Computed values

TPSS predicts that BiBrHg2 [#156] has a mean density of states in a window of roughly ±0.2 eV centred on E_F of 0.395 states/eV per atom and an average electron speed at the Fermi level of 6.283 10⁵ m/s.

SevenNet-0 (machine-learned potential) gives CaO8Zr4 [#166] a bulk modulus K of 62 GPa.

As measured, Co (cubic close-packed (fcc), nanocrystalline, Fm-3m) has an ordered moment of 1.8 μB (film, 21.6 nm, for Co, 300 K, SQUID magnetometry). PW91 predicts that beta-cobalt has a mean density of states in a window of roughly ±0.2 eV centred on E_F of 1.128 states/eV per atom, an average electron speed at the Fermi level of 3.794 10⁵ m/s, a degree of spin polarisation around E_F of -73.67 % and a max. atomic spin moment m_s of 1.670 μB.

MACE-MPA-0 (machine-learned potential) gives CaF4Fe [#140] (-2.4% (001) biaxial strain) a volume per atom of 13 Å3/atom.

PBEsol0 gives MoSeTe [#186] (+0.8% (0001) biaxial strain) a calculated band gap of 1.6 eV.

PBE+D3(BJ) predicts that AlBNSb [#187] (keeping the AlBNAs lattice) has a mean nearest-neighbour (NN) spacing of 1.880 Å and a mean bond length between the Sb site and its 3 nearest neighbours of 1.880 Å.

CHGNet 0.3.0 (machine-learned potential) predicts that beta-silicon nitride ((0001) in-plane biaxial strain of +2%, no out-of-plane cell relaxation) has an energy difference ΔE with respect to the unstrained lattice of 12.41 meV atom⁻¹ and an average in-plane stress (σ_xx + σ_yy)/2 (tensile > 0) of 8.513 GPa.

PBE+D3(BJ) predicts that BiSe4V [#63] has a ΔH_f of -0.3 eV per atom.